First-principles data

Al₆NiCo (R3m) / PBEsol / a: 2.769 angstrom / length of lattice vector c: 51.76 angstrom / calculated density: 4.051 g/cc / mean NN distance: 2.598 angstrom
Pb₂SnZn₆Sc₆ (C2/m), at 9 GPa / r²SCAN / a: 7.662 angstrom / lattice parameter b: 13.30 angstrom / length of lattice vector c: 5.276 angstrom / calculated density: 7.400 g/cc / mean NN distance: 2.624 angstrom / shortest center-to-vertex distance in the Zn coordination polyhedron: 2.416 angstrom
Pd7Ni2Sn2Sb (P-3m1), at 4 GPa / r²SCAN / a: 4.403 angstrom / length of lattice vector c: 10.83 angstrom / calculated density: 11.15 g/cc / mean NN distance: 2.665 angstrom / shortest center-to-vertex distance in the Sn coordination polyhedron: 2.680 angstrom / longest Sn–X distance (X = first-shell neighbor): 3.166 angstrom
Al3AsSeS2 (Cm) / r²SCAN+rVV10 / a: 6.396 angstrom / lattice parameter b: 10.37 angstrom / length of lattice vector c: 5.370 angstrom / calculated density: 3.415 g/cc / mean NN distance: 2.309 angstrom / β (conventional cell): 125.3 degrees
PrKS₂ (R3̄m), -0.8% biaxial strain in the (0001) plane / PBEsol / a: 4.090 angstrom / length of lattice vector c: 21.90 angstrom / calculated density: 3.833 g/cc / ε⊥ (normal to the (0001) plane): 0.645 %; vs observed: unstrained PrKS2 (α-NaFeO2 type, R-3m): a = 4.185, c = 21.75 Å (X-ray diffraction)
SnCd₂Pb₂Se₅ (R3̄m), R-3m order with 0% unlike pairs / r²SCAN / a: 4.219 angstrom / length of lattice vector c: 51.34 angstrom / calculated density: 7.258 g/cc / mean NN distance: 2.944 angstrom
ScCs₂Cl₅ (P4/mmm) / HSE06 / a: 7.621 angstrom / length of lattice vector c: 5.055 angstrom / calculated density: 2.760 g/cc / mean NN distance: 2.784 angstrom
In3Al4P4As3 (R3m), at 6 GPa / HSE06 / a: 3.954 angstrom / length of lattice vector c: 68.41 angstrom / calculated density: 4.309 g/cc / mean NN distance: 2.401 angstrom / shortest center-to-vertex distance in the P coordination polyhedron: 2.327 angstrom / longest P–X distance (X = first-shell neighbor): 2.495 angstrom
Ag₃GeS₄ (Pmn2₁), +1% uniaxial strain along [001] / r²SCAN / a: 7.768 angstrom / lattice parameter b: 6.836 angstrom / length of lattice vector c: 6.721 angstrom / calculated density: 4.881 g/cc / mean NN distance: 2.334 angstrom / shortest center-to-vertex distance in the Ge coordination polyhedron: 2.230 angstrom
Cu₂Fe₃Ir₃ (Cmmm), -3.6% biaxial strain in the (001) plane / PBEsol / a: 6.843 angstrom / lattice parameter b: 7.260 angstrom / length of lattice vector c: 3.870 angstrom / calculated density: 15.05 g/cc / mean NN distance: 2.470 angstrom / shortest center-to-vertex distance in the Cu coordination polyhedron: 2.494 angstrom
C6H8O5 (P2/c), at 3 GPa / HSE06+D3 / a: 13.00 angstrom / lattice parameter b: 3.355 angstrom / length of lattice vector c: 16.43 angstrom / calculated density: 1.899 g/cc / mean NN distance: 1.088 angstrom / shortest center-to-vertex distance in the C coordination polyhedron: 1.078 angstrom; vs observed: C6H8O5 (P2/c): a = 13.487 Å (single crystal, 203 K, single-crystal X-ray diffraction, on the paper's own axes)
Cu₄BaP₂ (R3̄m), -3% biaxial strain in the (0001) plane / r²SCAN / a: 3.941 angstrom / length of lattice vector c: 24.97 angstrom / calculated density: 6.726 g/cc / mean NN distance: 2.451 angstrom / shortest center-to-vertex distance in the P coordination polyhedron: 2.289 angstrom / longest P–X distance (X = first-shell neighbor): 2.616 angstrom